DFT results

At the PBE+D3(BJ) level, O4 Si1 Sn1 (space group C2) (under 4.5 GPa pressure) (remark: doubtful) shows a directional harmonic mean hole mass ⟨1/mh*⟩⁻¹ of 6.220 m0.

At the RPBE+D3 level, Mg2CuO3 (space group Immm) shows a magnetization M of 0.2 Bohr magnetons per atom.

At the GGA-PBE level, titanium yttrium aluminum oxide (TiYAl2O6) (space group Imm2) shows a Hill-averaged shear modulus GH of 72.68 GPa, a Young's modulus E in the Hill approximation of 192.5 GPa, a highest spin magnetic moment among all atomic sites of 0.685 μB, a νH of 0.325, a longitudinal sound speed in the polycrystalline material of 7.672 km/s and a transverse sound velocity vt of the polycrystalline aggregate of 3.910 km/s.

At the GGA-PBE level, Li3Ta2NbO9 (space group P-3m1) shows a directional harmonic mean hole mass ⟨1/mh*⟩⁻¹ of 1.760 m0.

According to GGA-PBE, fluorite-type cobalt disilicide has a volumetric mass density of 4.971 g cm⁻³, a mean nearest-neighbour (NN) spacing of 2.320 angstrom, a lattice parameter a of 5.358 angstrom and an average of the 8 shortest interatomic distances from the Co site of 2.320 angstrom. Experiment gives it a density of 4.9 g/cm³ (300 K) and a = 5.376 Å (fluorite type).

According to PET-MAD-S 1.6 (machine-learned potential), Y3Sc2AlN6 (space group P3m1) (P3m1 order with 7% unlike pairs) has an E − E(P3m1 order, 29% unlike pairs) of 19.05 meV per atom.

According to r²SCAN, CoAl3 (space group P4/mmm) has a lowest zone-center optical phonon frequency (negative if imaginary) of 120.8 1/cm.

At the GGA-PBEsol level, Mg4 Pb4 S7 Se1 (space group Cm) (-1% isotropic strain within the (100) plane) shows a directional harmonic mean hole mass ⟨1/mh*⟩⁻¹ of 0.363 m0, a strain energy Es of 0.769 meV per atom and a mean in-plane normal stress in the tension-positive convention of -0.439 GPa.

According to optB88-vdW, alpha-aluminium (face-centered cubic starting structure) has a bulk modulus K of 68 GPa. As measured, it has a bulk modulus of 77 GPa (polycrystal, rolled).

According to LDA, MgAl2CGe (space group P3m1) (-2.4% uniaxial strain along [0001]) has an atomic volume of 15 Å³ per atom.

According to GGA-PBE, the Ta-Ru compound TaRu2 (space group Fd-3m) has a DOS within ~0.2 eV of EF of 1.239 states/eV per atom.

According to GGA-PBEsol, yttrium gallium aluminum oxide (Y2GaAlO6) (space group Cm) has an average of the 6 shortest interatomic distances from the Y site of 2.263 angstrom.

At the GGA-PBE level, gold copper iron arsenide (AuCuFe2As2) (space group P-4m2) shows an atomic volume of 15 Å³ per atom.

At the LDA level, wurtzite beryllium monoxide (+1% isotropic strain within the (0001) plane) shows an atomic volume of 7 Å³ per atom. In experiments on unstrained BeO (P63mc), the volume is 6.90 Å³/atom (diffraction).

At the LDA level, aluminum gallium oxide (AlGaO3) (space group R32) shows an average electron effective mass of 0.32 m0.

At the GGA-PBE level, Nb1 O8 Sb1 Sr4 (space group C2/m) (remark: doubtful) shows a DOS within ~0.4 eV of EF of 0.137 states/eV per atom.

At the GGA-PBE level, Pb2SnS2Se (space group P3m1) shows an atomic volume of 27 Å³ per atom.

According to GGA-PBEsol, NiHgF3 (space group Pm-3m) has a magnetization M of 0.4 Bohr magnetons per atom.

According to LDA, calcium magnesium oxide (Ca3MgO4) (space group P4/mmm) has an atomic volume of 12 Å³ per atom.

According to r²SCAN, HfW2TiSi4 (space group Pm) has a lattice parameter a of 6.106 angstrom, a unit-cell edge length b of 4.009 angstrom, a unit cell dimension c of 9.786 angstrom, a volumetric mass density of 9.794 g cm⁻³, a mean nearest-neighbour (NN) spacing of 2.514 angstrom and a conventional-cell β of 90.72 degrees.

According to GGA-PBE, the Mg-Ni-Al compound Mg16NiAl12 (space group R3m) has a lattice parameter a of 14.60 angstrom and a unit cell dimension c of 9.205 angstrom.

At the GGA-PBE level, the Ir-Ag-Ni-Al compound IrAg2NiAl4 (space group Pmm2) (remark: doubtful: it includes the strain energy of another functional's geometry) shows a heat of formation of -0.4 eV atom⁻¹.

According to GGA-PBE, C1 Ge2 Si2 Sn1 (space group Cm) (applied [001]–[010] shear of +3.38%) has a mean nearest-neighbour (NN) spacing of 2.144 angstrom, a distance from tin to the closest atom in its first coordination shell of 2.259 angstrom and a d_max from Sn to its first coordination shell of 2.259 angstrom.

According to r²SCAN, niobium tungsten carbide (Nb3WC2) (space group Cm) (uniaxial [001] strain of +1%) has a calculated Eg of 0.0 eV.